Simulation summary

## zinc-blende GaN (F$\bar{4}$3m, No. 216)
r2SCAN meta-GGA results
theoretical band gap: 2.14 eV
experiment: band gap = 3.3 eV (zincblende, 0 K, direct)

## defect chalcopyrite ZnIn$_{2}$Se$_{4}$
HSE06@PBE results
theoretical band gap: 1.78 eV
experiment: band gap = 1.82 eV

## rock-salt PbSe, at 2 GPa
GW (G0W0 from PBE) results
theoretical band gap: 0.47 eV
experiment: PbSe (cubic, Fm-3m) at ambient pressure: band gap = 0.27 eV (300 K)

## Ga$_{2}$PSb (P$\bar{4}$m2, No. 115), cell parameters taken from Ga$_{2}$PAs
DFT (PBEsol) results
theoretical band gap: 0.24 eV

## SiC (P3m1, No. 156), +2% strain applied along the [1$\bar{1}$00] axis
GFN1-xTB (tight binding) results
theoretical band gap: 1.15 eV
experiment: unstrained SiC (phase not stated): band gap = 3.26 eV

## NiMo (Pm-3m)
optB88-vdW results
theoretical band gap: 0.00 eV

## Cu3AgBr4 (Pm-3m)
r2SCAN+rVV10 results
theoretical band gap: 0.51 eV

## antifluorite Li$_{2}$Se (Fm$\bar{3}$m, No. 225), +1.6% [001] uniaxial strain, lateral dimensions fixed
GW (G0W0 from PBE) results
theoretical band gap: 4.38 eV

## B3 AlP, biaxially strained by -1.6% in the (110) plane
HSE06@PBE results
theoretical band gap: 2.08 eV
experiment: unstrained AlP (F-43m): band gap = 2.42 eV (298 K)

## KTaO3 (Pm-3m), at 15 GPa
DFT (PBEsol) results
theoretical band gap: 2.21 eV
experiment: KTaO3 (Pm-3m) at ambient pressure: band gap = 3.4 eV

## InGa$_{3}$P$_{4}$ (P$\bar{4}$m2, No. 115), cell parameters taken from InGa$_{3}$As$_{4}$
HSE06 hybrid DFT results
theoretical band gap: 1.23 eV

## B$_{2}$PSb (R3m, No. 160), biaxially strained by +2% in the (0001) plane
DFT (PBE) results
theoretical band gap: 0.51 eV